{"formula": "rhombohedral Zr3Si3N8", "sg": "R3", "xc": "HSE06@PBE", "theoretical lowest direct bandgap [eV]": 3.813}
{"formula": "Sn3N4", "sg": "I-43d", "xc": "MACE-MPA-0 (machine-learned potential)", "B0 [GPa]": 111, "experiment": "Sn3N4 (Fd-3m): bulk modulus = 158 GPa (powder, high-pressure X-ray diffraction in argon)"}
{"formula": "tetragonal LaRu2As2", "sg": "I4/mmm", "xc": "PET-OMAD-S (machine-learned potential)", "frequency of the lowest Γ-point optical mode (negative values denote imaginary frequencies) [cm^-1]": 88.84}
{"formula": "trigonal CuGaSSe", "sg": "P3m1", "xc": "r²SCAN+D3(BJ)-ATM", "density of electronic states g(E) within roughly 0.2 eV on either side of the Fermi level [states/eV per atom]": 0.497}
{"formula": "tetragonal NiCoPtAl3", "sg": "P4mm", "xc": "vdW-DF2", "remark": "doubtful: it includes the strain energy of another functional's geometry", "enthalpy of formation [eV per atom]": -0.67}
{"formula": "CuGaO2", "sg": "P3m1", "xc": "PBE+U", "density of electronic states g(E) within roughly 0.2 eV on either side of the Fermi level [states/eV per atom]": 0.230, "mean Fermi velocity ⟨vF⟩ [10⁵ m/s]": 1.729, "spin polarization ratio near the Fermi energy [%]": -48.09, "max. atomic spin moment ms [μ_B]": 0.081}
{"formula": "orthorhombic Al3As2Sb", "sg": "C222", "xc": "revTPSS", "mh* (harmonic average over directions) [m₀]": 0.234}
{"formula": "LuTaO4", "sg": "P-4m2", "xc": "HSE06@PBE", "theoretical lowest direct bandgap [eV]": 5.112}
{"formula": "trigonal ordered Hg0.5Cd0.5S", "sg": "P3m1", "xc": "DFT-HSE06", "theoretical lowest direct bandgap [eV]": 1.114}
{"formula": "WSSe", "case": "two-dimensional crystal, ε_biax = +1.6% in plane", "xc": "GFN1-xTB (tight binding)", "mh* (harmonic average over directions) [m₀]": 1.150, "strain-induced change in total energy [meV atom⁻¹]": 6.189, "mean in-plane stress (σxx + σyy)/2 (negative in compression) [N/m]": 1.967}
{"formula": "monoclinic Cd2ZnTe3", "sg": "Cm", "case": "-1% uniaxial strain parallel to [001]", "xc": "HSE06@PBE", "theoretical lowest direct bandgap [eV]": 1.305}
{"formula": "monoclinic Zn8S2Se3Te3", "sg": "Pm", "case": "(001)-plane biaxial strain: -4.5%", "xc": "DFT-PBE", "unit-cell edge length a [angstrom]": 6.816, "b [angstrom]": 3.939, "lattice constant c [angstrom]": 13.87, "density ρ [g/cc]": 5.381, "mean nearest-neighbor separation [angstrom]": 2.430, "minimum first-shell distance around S [angstrom]": 2.329}
{"formula": "orthorhombic NiAl2F9", "sg": "Cmcm", "xc": "DFT-r2SCAN", "magnetization M [Bohr magnetons per atom]": 0.00}
{"formula": "orthorhombic ordered AlP0.25Sb0.75", "sg": "Pmm2", "case": "(001)-plane biaxial strain: +2%", "xc": "DFT-PBEsol", "remark": "doubtful", "mh* (harmonic average over directions) [m₀]": 0.201}
{"formula": "monoclinic Cu6V2O7", "sg": "P2_1/c", "xc": "DFT-r2SCAN", "theoretical k-mesh bandgap (can be wider than the actual bandgap, values under 0.1 eV given as 0) [eV]": 0.00}
{"formula": "WMoGe2Si2", "sg": "Amm2", "case": "+3% biaxial strain in the (001) plane", "xc": "PET-OMAD-S (machine-learned potential)", "strain-induced change in total energy [meV atom⁻¹]": 31.74, "average in-plane stress (σxx + σyy)/2 (tensile > 0) [GPa]": 11.46}
{"formula": "tetragonal SrAl2ZrO6", "sg": "I-42m", "xc": "DFT-PBE", "electron effective mass [m₀]": 1.34}
{"formula": "Mn3Co", "sg": "Cmmm", "xc": "DFT (LDA)", "remark": "doubtful", "density of electronic states g(E) within roughly 0.2 eV on either side of the Fermi level [states/eV per atom]": 2.061}
{"formula": "tetragonal CuSnO2", "sg": "P4mm", "xc": "rVV10", "frequency of the lowest Γ-point optical mode (negative values denote imaginary frequencies) [cm^-1]": 145.6}
{"formula": "tetragonal Ba2ZrTiO6", "sg": "P4/mmm", "case": "(001)-plane biaxial strain: -1%", "xc": "DFT-PBE", "atomic volume [A^3/atom]": 13.9}
{"formula": "orthorhombic Al3P2As", "sg": "Imm2", "case": "-1% uniaxial strain parallel to [001]", "xc": "AM05", "strain-induced change in total energy [meV atom⁻¹]": 0.520, "σ (uniaxial, tension positive) [GPa]": -0.771}
{"formula": "monoclinic BiMn5Co2O12", "sg": "C2/m", "xc": "PBE+U", "theoretical k-mesh bandgap (can be wider than the actual bandgap, values under 0.1 eV given as 0) [eV]": 0.00}
{"formula": "orthorhombic Pb2ZrTiO6 (PZT 50/50)", "sg": "Pmm2", "case": "(010)-plane biaxial strain: +2.4%", "xc": "DFT-PBE", "longest center-to-vertex distance in the Ti coordination polyhedron [angstrom]": 2.107, "out-of-plane strain normal to (010) [%]": -1.596}
{"formula": "monoclinic BaHfGe2Cl", "sg": "Cc", "case": "+1.2% uniaxial strain parallel to [100]", "xc": "DFT-PBE", "theoretical VBM–CBM gap [eV]": 0.00}